Compound; Space group; Theory; Result; measured
RuSi4P4; P1, no. 1; HSE; calculated Eg^dir 2.42 eV; -
Li3Ni4SbO8; C2/m, no. 12; HSE; "calculated Eg^dir 3.39 eV; density ρ 5.65 g/cm3; E_hull (compound itself excluded from the hull) 36 meV atom⁻¹"; -
ZrGe2O6; P-31m, no. 162; HSE; calculated Eg^dir 5.50 eV; -
changchengite (BiIrS); -; HSE; "calculated Eg^dir 1.80 eV; density ρ 12.39 g/cm3; E_hull (compound itself excluded from the hull) -27 meV atom⁻¹"; density 12.41 g/cm³ (pyrite type, 298 K, ordered, X-ray density)
Ba3As2P; P-62m, no. 189; HSE; calculated Eg^dir 1.14 eV; -
Na2HgGeSe4; I-42m, no. 121; HSE; calculated Eg^dir 1.99 eV; -
Lu6WO12; R-3, no. 148; HSE; calculated Eg^dir 4.42 eV; -
SiClF3; P21, no. 4; HSE; calculated Eg^dir 8.08 eV; -
LiCrTiO4; Imma; HSE; "calculated Eg^dir 3.71 eV; density ρ 3.97 g/cm3; E_hull (compound itself excluded from the hull) -13 meV atom⁻¹"; -
TeBr; C2/m, no. 12; HSE; calculated Eg^dir 1.56 eV; -
ilmenite-type MnSnO3; -; r2SCAN+U; calculated Eg^dir 1.62 eV; -
ordered MgTe0.2Se0.8; Immm, no. 71; HSE; calculated Eg^dir 1.67 eV; -
Na7Al3O8; P-1, no. 2; HSE; calculated Eg^dir 4.60 eV; -
PbSiF6; R-3, no. 148; HSE; calculated Eg^dir 7.40 eV; -
Sr6Cu3N5; P42mc, no. 105; HSE; "calculated Eg^dir 1.62 eV; calculated band-gap energy (incl. SOC) 1.48 eV"; -
ZnBeTe2; P-4m2, no. 115; HSE; "calculated Eg^dir 2.79 eV; calculated band-gap energy (incl. SOC) 2.22 eV"; -
beta-Si3N4; -; HSE; calculated Eg^dir 6.00 eV; Si3N4 (c (cubic), Fd-3m): band gap 4.8 eV
PbMgGa2N4; I-42m, no. 121; r2SCANh; "calculated Eg^dir 1.54 eV; density ρ 6.84 g/cm3; E_hull (compound itself excluded from the hull) 242 meV atom⁻¹"; -
Ag3PS4; Pmn21, no. 31; HSE; calculated Eg^dir 2.24 eV; optical gap 2.43 eV (at room temperature, by diffuse reflectance)
MgGa2SiN4; I-42m, no. 121; HSE; calculated Eg^dir 4.37 eV; -
BaAuO2; C2/m; HSE; calculated Eg^dir 2.99 eV; -
S; P3221, no. 154; HSE; calculated Eg^dir 3.12 eV; -
Na2Ni7O14; P-1; r2SCAN+U; calculated Eg^dir 0.79 eV; -
ordered In0.5Ga0.5As0.5P0.5; Cc, no. 9; HSE; "calculated Eg^dir 1.41 eV; calculated band-gap energy (incl. SOC) 1.35 eV"; -
half-Heusler LiMgSb; F-43m, no. 216; HSE; "calculated Eg^dir 2.26 eV; calculated band-gap energy (incl. SOC) 1.27 eV"; -
As8S3; R32, no. 155; HSE; calculated Eg^dir 2.56 eV; -
TlGaTe2; I4/mcm, no. 140; HSE; calculated Eg^dir 0.92 eV; -
Li3BiO4; P2/c, no. 13; HSE; calculated Eg^dir 3.28 eV; -
MgAlCrS4; Imma, no. 74; HSE; calculated Eg^dir 3.01 eV; -
TiV2O4; C2/m; HSE; "calculated Eg^dir 1.45 eV; density ρ 4.86 g/cm3; E_hull (compound itself excluded from the hull) 77 meV atom⁻¹"; -
Y2MnCrO6; P21/c; r²SCAN; calculated Eg^dir 0.99 eV; -
BeAl2SiN4; I-4, no. 82; HSE; calculated Eg^dir 4.68 eV; -